[DFT-PBE] rock-salt NaBr (Fm-3m), at 2 GPa: static k value = 5.9; vs expt.: NaBr (Fm-3m) at ambient pressure: static permittivity = 6
[DFT-PBE] diamond cubic Si (Fd-3m): calculated lowest direct bandgap = 2.552 eV; vs expt.: smallest direct gap = 3.4 eV (300 K)
[DFT (LDA)] Bi₂Se₃, 2D sheet: average two-dimensional elastic modulus E2D = 63.98 N/m
[PBE+U] AuCoO₃ (Cmcm): heat of formation = -0.67 eV atom⁻¹
[PBE+U] CaEuHg (Pnma): heat of formation = -0.40 eV atom⁻¹
[DFT-r2SCAN] SiO2 (Cc), -3.6% uniaxial strain along [010]: average volume per atom = 14.4 Å^3/atom; vs expt.: unstrained SiO2 (Cc): volume = 14.74 Å³/atom (diffraction)
[PBE+U] NdCrSO₆ (P3̄1c): lattice parameter a = 4.948 angstrom, length of lattice vector c = 9.941 angstrom
[WC] ScGaAl₂N₄ (P3m1): calculated band gap Eg = 2.91 eV
[DFT-PBE] LiLu₄Co (F4̄3m): heat of formation = -0.12 eV atom⁻¹
[DFT-r2SCAN] Sn₃C₂Si (Cm): average nearest-neighbor distance at the 4-coordinate C site = 1.933 angstrom
[PET-OMat-S (machine-learned potential)] Pb3Si3N8 (R3): B0 = 132 GPa
[RPBE] WV₇N₈ (P3̄m1) (remark: doubtful: it includes the strain energy of another functional's geometry): heat of formation = -0.72 eV atom⁻¹